crystal	space group	functional	result	experiment
cubic cobalt rhodite	Fd-3m	r²SCAN+U	largest site-resolved magnetic moment 2.48 μB; μ0M 0.00 T; energy gain of the FM state over the most stable alternative spin configuration -6 meV per magnetic atom	ordered moment = 3.11 μB (for Co, at 4 K, by neutron diffraction, on a powder)
NiS3O9	Cc	r²SCAN+U	largest site-resolved magnetic moment 1.74 μB; μ0M 0.00 T; energy gain of the FM state over the most stable alternative spin configuration -2 meV per magnetic atom	-
bcc iron	Im-3m	r2SCAN meta-GGA	largest site-resolved magnetic moment 2.81 μB; μ0M 2.62 T; absolute DOS spin polarization at EF 66 %; energy gain of the FM state over the most stable alternative spin configuration 365 meV per magnetic atom	ordered moment = 2.18 μB (for Fe, net of 3d and 4s parts, neutron diffraction), saturation magnetisation = 2.202 T (bcc, extrapolated to 0 K)
orthorhombic CrMnTi	Amm2	r2SCAN meta-GGA	largest site-resolved magnetic moment 2.54 μB; μ0M 0.00 T; absolute DOS spin polarization at EF 0.00 %	-